Simulation summary

Q: What does vdW-DF-C09 give for cubic ZrPdAuIn (#216) (+1% (111) biaxial strain)?
A: The calculated bandgap is 0.00 eV.

Q: What does rVV10 give for monoclinic C24H28N2O4 (#15) (pressurized to 3 GPa)?
A: The calculated smallest valence-to-conduction band gap at the same k-point is 1.364 eV.

Q: What does HSE06 give for tetragonal La5AgS8 (#82)?
A: The calculated smallest valence-to-conduction band gap at the same k-point is 2.715 eV.

Q: What does r2SCAN+rVV10 give for trigonal ZrHfGaC (#156)?
A: The formation enthalpy is -0.88 eV per atom.

Task: estimate the PET-OMAD-S (machine-learned potential) result for trigonal AlB2N2P (#156).
Answer: V/N 9.4 Å3/atom

Task: estimate the PET-OMat-S (machine-learned potential) result for tetragonal Nb5Fe (#123).
Answer: formation enthalpy 0.01 eV per atom

Task: estimate the DD-RSH-CAM result for triclinic C20H14N2O8 (#2) (pressurized to 8 GPa).
Answer: calculated bandgap 3.36 eV

Task: estimate the PET-MAD-S 1.6+D3(BJ) (machine-learned potential) result for Cd2HgZn2Te5 (I-4m2).
Answer: lowest optical-branch frequency at the BZ center (negative for an imaginary mode) 25.22 cm⁻¹

Task: estimate the LDA result for cubic Rb2AgRuF6 (#225).
Answer: net spin moment 0.10 μ_B/atom

Task: estimate the r2SCAN result for orthorhombic V3W (#71).
Answer: V/N 14.0 Å3/atom

Q: What does PBEsol give for MgScPt4Si2 (Amm2)?
A: The formation enthalpy is -0.98 eV per atom.

Q: What does PBEsol give for BaCa2Pb (Cmcm)?
A: The V/N is 39.0 Å3/atom.

Task: estimate the mBEEF result for tetragonal Zr4CoNi (#97).
Answer: electronic density of states near the Fermi level (within about 0.2 eV) 1.114 states/eV per atom

Q: What does GAM give for FePSe (P21/c) (+0.75% uniaxial strain along [001]) (remark: doubtful: the gap is so narrow that the bands may be inverted)?
A: The hole effective mass (harmonic mean over directions) is 0.926 mₑ.

Q: What does PBEsol give for beta-manganese(IV) oxide (+1.5% (001) biaxial strain)?
A: The electronic density of states near the Fermi level (within about 0.2 eV) is 0.257 states/eV per atom, the highest spin magnetic moment among all atomic sites is 2.140 Bohr magnetons, the strain energy E_s is 5.489 meV atom⁻¹ and the average in-plane stress (σ_xx + σ_yy)/2 (tensile > 0) is 6.371 GPa.
Experimentally, unstrained MnO2 (P42/mnm) has an ordered moment of 2.34 μB (for Mn).

Task: estimate the PET-OMat-S (machine-learned potential) result for tetragonal AgMnZnAsTe4 (#82).
Answer: second-order elastic constant C44 3.54 GPa, Poisson's ratio (Hill) 0.418, polycrystalline longitudinal sound velocity 3.009 km s⁻¹, transverse elastic wave velocity in the polycrystal 1.129 km s⁻¹ and Debye temperature (elastic) 119.8 K